First-principles data

r²SCAN gives tetragonal CaTi5Pd2 (#123) an energy of formation of -0.29 eV/atom.
r²SCAN predicts that rhombohedral ZrTiAl4 (#166) has an energy of formation of -0.48 eV/atom.
r²SCAN gives orthorhombic DyPdSn (#62) an energy of formation of -0.98 eV/atom.
vdW-DF3-opt2 gives RbRuP (P4/nmm) an energy of formation of -0.54 eV/atom.
LDA predicts that triclinic Y2ZrO5 (#2) has an energy of formation of -3.89 eV/atom.
r2SCAN+rVV10 gives monoclinic hafnium trisulfide (HfS3) (#11) an energy of formation of -1.39 eV/atom.
r²SCAN gives CaGeO3 wollastonite (P-1) an energy of formation of -2.52 eV/atom. In the lab, it shows a formation enthalpy of -1280 kJ/mol, or -2.66 eV/atom (298 K, thermochemical tables).
rev-vdW-DF2 predicts that NbOBr2 (Cm) has an energy of formation of -1.63 eV/atom.
r2SCAN+rVV10 gives orthorhombic LiAgI2 (#33) an energy of formation of -0.80 eV/atom.
r2SCAN+U gives cubic Na2LiCrF6 (#225) an energy of formation of -3.07 eV/atom.
r²SCAN gives trigonal NiRu2Be2Ge (#164) an energy of formation of -0.32 eV/atom.
r2SCAN+rVV10 gives Mg2BC (P63/mmc) an energy of formation of 0.05 eV/atom.
r2SCAN+rVV10 gives orthorhombic indium dibromide (InBr2) (#52) an energy of formation of -0.89 eV/atom.
r²SCAN gives cubic LiSrIrH6 (#216) an energy of formation of -0.63 eV/atom.
r²SCAN gives tetragonal Ni4Pt2GaTe2 (#107) an energy of formation of -0.23 eV/atom.
r²SCAN predicts that rhombohedral ScAlH6 (#148) has an energy of formation of -0.17 eV/atom.
optB86b-vdW gives rhombohedral InAlAs2 (#160) an energy of formation of -0.33 eV/atom.
r²SCAN predicts that TiN (P63/mmc) has an energy of formation of -1.91 eV/atom. In experiments on TiN (face-centred cubic, Fm-3m), the formation enthalpy is -80.5 kcal/mol.
r²SCAN gives monoclinic MgAu2O4 (#15) an energy of formation of -0.97 eV/atom.
r2SCAN+rVV10 predicts that tetragonal GeSiSe4 (#82) has an energy of formation of -0.40 eV/atom.
r²SCAN predicts that NbCo2Si2 (I4/mmm) has an energy of formation of -0.48 eV/atom.
r2SCAN+rVV10 predicts that orthorhombic cesium metaarsenite (CsAsO2) (#57) has an energy of formation of -1.67 eV/atom.
r2SCAN+D4 gives ScOF (Pmmn) an energy of formation of -4.07 eV/atom.
r2SCAN+rVV10 predicts that In2SeS (P4/nmm) has an energy of formation of -0.64 eV/atom.